DFT results

We ran PBE on yavapaiite-type BaGe(PO4)2 in C2/m and found that its net magnetic moment is 0.00 μB/atom. We ran PBEsol, harmonic on NiAs-type barium monoxide and found that its lowest optical phonon at Γ (negative if imaginary) by PBEsol is 81 cm⁻¹, its highest phonon at Γ without the LO shift by PBEsol is 427 cm⁻¹, its lowest phonon among the waves that double the cell (negative if imaginary) by PBEsol is 49 cm⁻¹, its most imaginary phonon (negative, or 0 if there is none) by PBEsol is 0 cm⁻¹, its top of the phonon spectrum by PBEsol is 427 cm⁻¹ and its mean phonon frequency by PBEsol is 174 cm⁻¹. Measurements on BaO (Fm-3m) find a highest zone-centre phonon of 146 cm⁻¹ (infrared TO mode). We ran r2SCAN+rVV10 on PbTeS3 in Pnma and found that its density is 5.82 g/cm³ and its cohesive energy is 3.22 eV/atom. When Sr2BiAlO6 in R-3 is calculated with r2SCAN, the net magnetic moment is 0.00 μB/atom. We ran r2SCAN on Rb2KTaSe4 in Cmc2_1 and found that its net magnetic moment is 0.00 μB/atom. We ran r2SCANh on α-NaFeO2-type SrHfN2 and found that its calculated band gap is 1.20 eV. When CsAuO2 in Im-3m is calculated with r2SCAN, the calculated least direct gap is 0.78 eV. When BaSb2 in P21/m is calculated with PBE, the formation energy is -0.74 eV/atom. When Fe2NiPt in I-4m2 is calculated with PBE, the largest atomic moment is 2.85 μB, the magnetisation is 1.53 T, the size of the spin polarisation at Fermi level is 63 % and the lead of parallel spins over the best other order is 25 meV per magnetic atom. In the lab, Fe2NiPt (L1_0, P4/mmm) shows a saturation magnetisation of 1.66 T (film on MgO, nominal 25 at.% Ni, SQUID magnetometry). We ran r2SCAN+rVV10 on KTlPb2S3 in P2_1/m and found that its calculated least direct gap is 0.97 eV. When cubic perovskite KUO3 is calculated with r2SCAN+U, the shear modulus is 71.8 GPa. We ran PBE on BaBOF3 in P21 and found that its formation energy is -3.29 eV/atom. We ran r2SCAN on Ti4Fe3CoH in I4mm and found that its largest atomic moment is 1.71 μB, its magnetisation is 0.23 T, its size of the spin polarisation at Fermi level is 27 % and its lead of parallel spins over the best other order is 26 meV per magnetic atom. When cesium hydride in P6_3/mmc is calculated with r2SCAN+rVV10, the calculated least direct gap is 2.42 eV. Measurements on CsH (Fm-3m) find a band gap of 4.4 eV (at zero pressure). When Ca2NiTcO6 in P2_1/c is calculated with r2SCAN+U, the volume is 11.3 Å³/atom. When Li4CuCl5 in P3m1 is calculated with r2SCAN, the formation energy is -1.75 eV/atom. When YMnAsO in P4/nmm is calculated with r2SCAN, the formation energy is -2.15 eV/atom. We ran r2SCAN on PrRu3B2 in P6/mmm (remark: 4f moments left out) and found that its net magnetic moment is 0.00 μB/atom. When Hf3Os3BeSi2 in P-62m (compare: mixture) is calculated with RPBE against the same mixture, the energy in RPBE above the mixture of its competing phases is -40 meV per atom. We ran PBE on La3Mg in Pm-3m and found that its bulk modulus is 31 GPa. When KLaPt2S6 in C2/m is calculated with r2SCAN, the volume is 27.2 Å³/atom. When TlFeCl4 in Ama2 is calculated with PBE, the largest atomic moment is 3.62 μB, the magnetisation is 0.00 T and the lead of parallel spins over the best other order is -5 meV per magnetic atom. When KTiF3 in Pm-3m is calculated with r2SCAN+rVV10, the largest atomic moment is 1.33 μB, the magnetisation is 0.00 T and the lead of parallel spins over the best other order is -12.3 meV per magnetic atom. We ran r2SCAN on MgMnPb in P4/nmm and found that its formation energy is -0.04 eV/atom.